Calculated properties

We ran HSE on Ba3Bi2O6 (I4/mmm, no. 139) and found that its calculated smallest direct gap is 1.67 eV.
When MgAg6In2 (P42/mnm) is calculated with r²SCAN, the signed spin polarisation of the current (majority +, minority −) is 0.00 %, the lowest intraband plasma frequency over all polarization directions is 6.95 eV, the intraband plasma frequency maximised over crystal directions is 7.10 eV, the ρλ product is 11.7 10⁻¹⁶ Ω m², the resistivity × electron MFP, best axis is 11.6 10⁻¹⁶ Ω m² and the ρλ figure of merit along the least favorable axis is 12.1 10⁻¹⁶ Ω m².
When Pd5SnTe2 (Pbam, no. 55) is calculated with r²SCAN, the elastic shear modulus is 9 GPa and the Young's modulus E is 26 GPa.
We ran optB88-vdW on lead(IV) sulfide (P63mc, no. 186) and found that its net magnetization is 0.00 μ_B/atom.
When Ba2SiO4 (I4/mmm) is calculated with r2SCAN0, the calculated energy gap is 5.43 eV.
We ran r2SCAN+rVV10 on Li3F2 (R-3m) and found that its bulk modulus B0 is 46 GPa.
When P (P-3m1) is calculated with r2SCAN+D4, the calculated energy gap is 0.34 eV. Experiment gives P (bulk phosphorene (black phosphorus)) a band gap of 0.3 eV (298 K, bulk).
When BaMn2O3 (Immm, no. 71) is calculated with r²SCAN, the net magnetization is 0.00 μ_B/atom.
We ran r2SCAN+rVV10 on SrBiMn2O6 (I4mm) and found that its max. atomic moment is 2.93 Bohr magnetons, its net magnetization is 0.71 T, its absolute DOS spin polarization at EF is 100 % and its FM stabilisation energy against the most favourable competing order is 19 meV per magnetic atom.
When chalcopyrite-type zinc silicon phosphide is calculated with r²SCAN, the ΔEf is -0.40 eV/atom. In experiments on it, the formation enthalpy is -123.9 kJ/mol.
We ran r²SCAN on tristrontium silicate (P4/ncc, no. 130) and found that its bulk modulus B0 is 63 GPa.
We ran DD-r2SCANH with spin-orbit coupling on NbVO5 (P4/nmm, no. 129) and found that its calculated energy gap is 3.70 eV.
When Ga3AlN4 (P3m1, no. 156) (wavelength: 670, thickness: 2500, diameter: 30, bias: 5, gap: HSE06, bands: semilocal) is calculated with a photodiode's simulation (drift-diffusion, with HSE06's gap and AMSET on r2SCAN's bands), the photodiode quantum efficiency (QE) at 670 nm is 0.00 % and the bandwidth-efficiency product (BEP) is 0.00 GHz.
We ran r²SCAN on Rh2O3(II)-type gallium oxide and found that its bulk modulus B0 is 235 GPa. In experiments on Ga2O3 (C2/m), the bulk modulus is 182.6 GPa (single crystal, resonant ultrasound spectroscopy).
We ran r2SCAN, from the optical spectrum on Y6SbP4 (Cmcm, no. 63) and found that its plasma frequency of the Drude term is 2.45 eV.
When Pt5ZnAs (P4/mmm) is calculated with r²SCAN, the signed spin polarisation of the current (majority +, minority −) is 0.00 %, the lowest intraband plasma frequency over all polarization directions is 4.14 eV, the intraband plasma frequency maximised over crystal directions is 4.26 eV, the ρλ product is 15.1 10⁻¹⁶ Ω m², the resistivity × electron MFP, best axis is 14.7 10⁻¹⁶ Ω m² and the ρλ figure of merit along the least favorable axis is 15.8 10⁻¹⁶ Ω m².
We ran PBEsol, for the best-conducting or the mean polarisation on HfTaPt6 (P63/mmc, no. 194) (wavelength: 555, thickness: 200) (remark: above a zero of ε1 at 0.33 eV that is too damped to count) and found that its lowest plasmon resonance energy (max-conductivity or avg. polarization) is 13.56 eV.
We ran r²SCAN on the (001) surface of V5GaC2 (Immm) and found that its WF is 4.50 eV.
We ran r2SCANh on HfV2O6 (Pbcn, no. 60) and found that its calculated smallest direct gap is 1.47 eV, its theoretical density is 6.86 g/cm3 and its decomposition energy ΔEd (compound minus competing phases) is 14 meV atom⁻¹.
When ScIr3B2 (P-62m) is calculated with r²SCAN, the hyperbolic bandwidth is 0.00 eV, the metric chroma (C*) is 2, the L* colour parameter is 73, the a* is 2, the CIELAB b* is -1 and the lowest plasma energy Ep over electric-field directions is 3.30 eV.
When ScAg2In4 (P4/mmm, no. 123) is calculated with r²SCAN, the hyperbolic bandwidth is 0.00 eV, the metric chroma (C*) is 1, the L* colour parameter is 82, the a* is 1, the CIELAB b* is 1 and the lowest plasma energy Ep over electric-field directions is 4.73 eV.
We ran r2SCAN+rVV10 on TlGa(SeO4)2 (P321, no. 150) and found that its net magnetization is 0.00 μ_B/atom.
When spinel Y2CdSe4 is calculated with r2SCAN+rVV10, the theoretical density is 5.05 g/cm3, the decomposition energy ΔEd (compound minus competing phases) is 3 meV atom⁻¹ and the cohesion energy is 4.74 eV/atom.
We ran r²SCAN on KSr2TaO5 (Immm, no. 71) and found that its elastic shear modulus is 51 GPa and its Young's modulus E is 132 GPa.
When Sr3ZnON2 (P4/mmm, no. 123) is calculated with Boltzmann equation in r2SCAN, the proportion of κL due to wave-like phonon tunnelling at 300 K (Boltzmann equation, r2SCAN) is 4.10 %, the ratio of largest to smallest principal lattice thermal conductivity at 300 K from the phonon Boltzmann equation at the r²SCAN level is 1.03, the lowest directional κL at 300 K (r2SCAN, phonon BTE) is 5.43 W m⁻¹ K⁻¹, the mean phonon Γ/ω at 300 K (r2SCAN BTE) is 3.01 % and the average κL at 300 K (BTE, r2SCAN) is 5.54 W m⁻¹ K⁻¹.
When MgMn2Si2 (I4/mmm, no. 139) is calculated with Meep, on r2SCAN, the wire-grid extinction ratio (ER) at λ = 193 nm is 20.3 dB and the WGP transmittance at 193 nm is 29 %.
When the (10-14) surface of TiVC2 (R-3m) is calculated with GGA-PBEsol, the WF is 4.17 eV.
When silicon monotelluride (Cmc21, no. 36) is calculated with r2SCAN+rVV10, the ΔEf is -0.02 eV/atom.
We ran r2SCAN+rVV10 on Rb3In2Bi3 (Cmcm, no. 63) and found that its ΔEf is -0.43 eV/atom.
When Cu2TeS2 (C2/m) is calculated with r2SCAN+rVV10, for the best-conducting or the mean polarisation (remark: above a zero of ε1 at 0.81 eV that is too damped to count), the lowest plasmon resonance energy (max-conductivity or avg. polarization) is 18.82 eV.
When the (001) facet of YIr3P (I4mm, no. 107) is calculated with r²SCAN, the surface energy γ is 2.14 J/m^2.
We ran r²SCAN on Zr3NiH (Cmcm, no. 63) and found that its bulk modulus B0 is 121 GPa.